First-principles data

With B3LYP+SOC, we obtain for triclinic Be1 Ga2 Se1 Te3 (P1) a volume of 28.9 Å³ per atom. With PET-OMAD-S (machine-learned potential), we obtain for monoclinic Pb2HgSnSe4 (lead mercury tin selenide) (P2/m) a volume of 26.4 Å³ per atom. With PET-OMAD-S (machine-learned potential), we obtain for rhombohedral BiAlO3 (R3c) a volume of 11.0 Å³ per atom. Calculations on tetragonal Sc3MoRu2 intermetallic (P4/mmm) with PBEsol yield a volume of 16.5 Å³ per atom. With r2SCAN+D3(BJ)-ATM, we obtain for rhombohedral SrCu2Zn intermetallic (R-3m) a volume of 20.2 Å³ per atom. With AM05, we obtain for AgAl7 (P4/mmm) a volume of 16.2 Å³ per atom. Calculations on La2Au (Fm-3m) with OFR2 yield a volume of 32.1 Å³ per atom. With optB88-vdW, we obtain for SrCa2As2 (P-3m1) (+2.4% biaxial strain in the (0001) plane) a volume of 31.0 Å³ per atom. Calculations on tetragonal Br1 Cs2 F2 I1 (I4mm) with r2SCAN yield a volume of 32.9 Å³ per atom. With PBEsol, we obtain for tetragonal Cs5AgCl4 (cesium silver chloride) (I4/mmm) a volume of 42.6 Å³ per atom. Calculations on Hf2GeN (P63/mmc) (-1.2% biaxial strain in the (0001) plane) with SevenNet-l3i5 (machine-learned potential) yield a volume of 15.0 Å³ per atom. With SevenNet-0 (machine-learned potential), we obtain for Li4OCl2 (I4/mmm) a volume of 13.6 Å³ per atom. With AM05, we obtain for tetragonal MnGaGe (manganese gallium germanide) (P4/nmm) a volume of 14.4 Å³ per atom. Calculations on monoclinic Na3Ag2AuF6 (sodium silver gold fluoride) (C2/m) with PET-MAD-S 1.6 (machine-learned potential) yield a volume of 15.0 Å³ per atom. Calculations on rhombohedral ordered In0.75Ga0.25Se (R3m) (biaxially strained by +1.5% in the (0001) plane) with HSE06+D3(BJ) yield a volume of 27.5 Å³ per atom. Calculations on Sc6AlGaSi4 (C2/m) (-0.8% biaxial strain in the (001) plane) with vdW-DF2 yield a volume of 19.3 Å³ per atom. With HSE06, we obtain for Pd3Se2 (R32) (at 10 GPa) a volume of 17.3 Å³ per atom. Calculations on tetragonal ordered RbLiTe0.25Se0.75 (I4mm) with PET-OMat-S (machine-learned potential) yield a volume of 28.8 Å³ per atom. Calculations on tetragonal SrGa2S4 (strontium gallium sulfide) (I422) with r2SCAN yield a volume of 23.8 Å³ per atom. Calculations on YScRhNi (F-43m) with r2SCAN yield a volume of 17.9 Å³ per atom. Calculations on beta-Si3N4 (at 9 gigapascals) with r2SCAN+rVV10 yield a volume of 10.0 Å³ per atom. In experiments on Si3N4 (P63/m) at ambient pressure, the volume is 10.39 Å³/atom (200 K, diffraction). With HSE06, we obtain for PdCu4Sb (F-43m) (at 12 GPa) a volume of 13.0 Å³ per atom. Calculations on SrCaZr2N4 (P4mm) with PET-OMAD-S (machine-learned potential) yield a volume of 16.2 Å³ per atom. With PBEsol, we obtain for tetragonal PtNi3Ge2 (platinum nickel germanide) (P4mm) a volume of 12.8 Å³ per atom. With MS1, we obtain for tetragonal CsSrCl3 (cesium strontium chloride) (P4/mbm) a volume of 36.7 Å³ per atom. With PET-OMat-S (machine-learned potential), we obtain for tetragonal Cu4TiTe4 (copper titanium telluride) (I-42m) a volume of 24.2 Å³ per atom. With SevenNet-l3i5 (machine-learned potential), we obtain for tetragonal SrCuF4 (strontium copper fluoride) (I4/mcm) a volume of 14.7 Å³ per atom. In experiments on it, the volume is 14.16 Å³/atom (diffraction). With PET-MAD-S 1.6 (machine-learned potential), we obtain for monoclinic Cs2 H2 S1 (C2/c) a volume of 27.9 Å³ per atom. Calculations on tetragonal HfInN2 (hafnium indium nitride) (P4/mmm) with PBEsol yield a volume of 12.2 Å³ per atom. Calculations on tetragonal BeTlAlSe4 (beryllium thallium aluminum selenide) (I-4) with PBEsol yield a volume of 24.1 Å³ per atom. With r2SCAN, we obtain for M-YTaO4 (C2/c) (at 3 gigapascals) a volume of 12.0 Å³ per atom. In experiments on YTaO4 (P2/c) at ambient pressure, the volume is 12.21 Å³/atom (diffraction). With HSE06, we obtain for orthorhombic ordered Sr0.5Ca0.5AgCuSi2 (C222) a volume of 18.4 Å³ per atom.